With GGA-PBEsol, we obtain for Ga<sub>2</sub>PdLu [Cmmm, #65] a near-Fermi-level density of states (DOS, window half-width ≈ 0.2 eV) of 0.507 states/eV per atom. Calculations on NbHf<sub>2</sub>TiO<sub>8</sub> [Cmmm, #65] (+2.4% isotropic strain within the (001) plane) with GGA-PBEsol yield a V/N of 12 A^3/atom. With PBE+D3(BJ), we obtain for Ga4Te3Se [P3m1] a frequency of the lowest Γ-point optical mode (negative values denote imaginary frequencies) of 19.02 cm^-1. Calculations on CuScTe<sub>2</sub> [P3m1, #156] with PET-OMat-S+D3(BJ) (machine-learned potential) yield a frequency of the lowest Γ-point optical mode (negative values denote imaginary frequencies) of 70.03 cm^-1. With GGA-PBE, we obtain for PtCo<sub>2</sub>RuSi<sub>8</sub> [R3m, #160] (-2% isotropic strain within the (0001) plane) an out-of-plane strain ε<sub>⊥</sub> for the (0001) orientation of 2.958 %. With revPBE, we obtain for Co<sub>2</sub>BaAsPO<sub>8</sub> [R3, #146] a maximum local spin moment of 2.604 μ_B. Calculations on Ga<sub>3</sub>InSe<sub>4</sub> [P3m1, #156] with DFT-LDA yield a CBM effective mass of 0.07 m0. With GGA-PBEsol, we obtain for Al<sub>3</sub>In<sub>2</sub>P<sub>2</sub>As<sub>3</sub> [Imm2, #44] (at the lattice parameters of Ga<sub>2</sub>Al<sub>3</sub>P<sub>2</sub>As<sub>3</sub>) a mean nearest-neighbour distance of 2.386 Å and an average distance from the In site to its 4 nearest neighbors of 2.499 Å. Calculations on Re<sub>3</sub>WB<sub>8</sub> [Imm2, #44] with GGA-PBEsol yield an E<sub>f</sub> of -0.4 eV atom⁻¹. With GGA-PBE, we obtain for SnGe7 [P-43m] (on the lattice of SnSi7) a G<sub>H</sub> of 42.82 GPa, a Hill-averaged Young's modulus of 112.5 GPa, an elastic modulus C<sub>11</sub> of 141.6 GPa, an elastic modulus C<sub>12</sub> of 79.93 GPa, an elastic modulus C<sub>44</sub> of 53.33 GPa and a Poisson's ratio from the Hill-averaged bulk and shear moduli of 0.314. With rVV10, we obtain for PtZrSe<sub>4</sub> [P2/m, #10] (strained +3.38% in shear between [001] and [010]) a frequency of the lowest Γ-point optical mode (negative values denote imaginary frequencies) of -105.0 cm^-1. With GFN1-xTB (tight binding), we obtain for WSSe [R3m, #160] (+1.5% isotropic strain within the (0001) plane) (remark: without LO-TO splitting) a top zone-centre optical mode of 411 cm^-1. Experimentally, WSSe (P3m1) has a highest zone-centre phonon of 422 cm⁻¹ (film, 1 layer, 10 K, Raman).